DFT results

According to HSE06, a (11-20) slab of rhombohedral Ba2SrZn2Ga2 [R-3m] (6.7 Å film) has a computed band gap of 0.00 eV.
According to HSE06, a (101)-oriented slab of NbRh (about 11 Å thick) has a computed band gap of 0.00 eV.
At the LDA level, orthorhombic Zn2InSiAs4 [Fmm2] shows a computed band gap of 0.00 eV.
According to HSE06, the (100) surface of LaOBr [P4/nmm] (12.3 Å film) has a computed band gap of 5.00 eV. When bulk LaOBr (P4/nmm) is measured, the band gap is 5.35 eV (powder, diffuse reflectance).